First-principles data

Crystal  Space group  Case  lab value  Theory  Remark  Result
Mo2SeTe3  -  sheet, +0.5% uniaxial strain in its plane, at right angles to a shortest lattice vector  -  DFT (PBEsol)  -  strain energy 0.188 meV atom⁻¹; in-plane uniaxial stress (+ tensile, − compressive) 0.454 N/m
tetragonal Ir1 O2  P4$_2$/mnm  external pressure of 8 GPa  Ir1 O2 (P42/mnm) at ambient pressure: volume = 10.68 Å³/atom (diffraction)  vdW-DF2  -  mean atomic volume 11.2 Å3/atom
Se1 Te1 W1  -  2D form, uniaxial strain of +2% in the sheet plane, transverse to the shortest primitive vector  -  hybrid DFT (HSE06)  -  ionization energy 5.16 eV
Sn1 Te4 Zr1  -  2D form, ε$_{biax}$ = +3.2% in plane  -  PET-OMat-S (machine-learned potential)  -  strain energy 13.04 meV atom⁻¹; average in-plane stress (tensile positive) 1.247 N/m
trigonal Hg1 S1 Te1 Zn1  P3m1  -  -  hybrid DFT (HSE06)  -  calculated E$_g$ 0.59 eV
monoclinic Br3 Cl3 Hf2  Cm  (001) in-plane biaxial strain of +2%  -  PBE+D3(BJ)  -  mean atomic volume 27.0 Å3/atom
monoclinic Cd1 Mg3 O6 Zn2  Cm  (001) in-plane biaxial strain of -1%  -  DFT (PBE)  doubtful  hole eff. mass (directional harmonic avg.) 0.997 m₀
orthorhombic Cs3 F4 Rb1  Cmmm  -  -  PET-MAD-S 1.6 (machine-learned potential)  -  lowest optical phonon frequency at Γ (imaginary shown as negative) 44.98 cm⁻¹
orthorhombic Co1 Fe14 Ni1  Cmmm  (001) in-plane biaxial strain of -1.5%  -  DFT (PBE)  -  maximum distance from Co to its first-shell neighbors 2.455 Å; lattice strain Δd/d$_0$ of the (001) planes 1.047 %
tetradymite-type Sb$_2$SeTe$_2$  -  (0001) plane strained biaxially by +1.5%, remaining dimensions unchanged  unstrained Sb2SeTe2 (R-3m): band gap = 0.34 eV (296 K, optical transmission)  DFT (LDA)  -  calculated E$_g$ 0.00 eV
In4GaP3Sb2  R3m  -  -  DFT (PBEsol)  -  mean atomic volume 27.8 Å3/atom
orthorhombic Al4 As3 P1  Pmm2  -  -  GFN1-xTB (tight binding)  without LO-TO splitting  highest Γ-point phonon frequency 404 cm⁻¹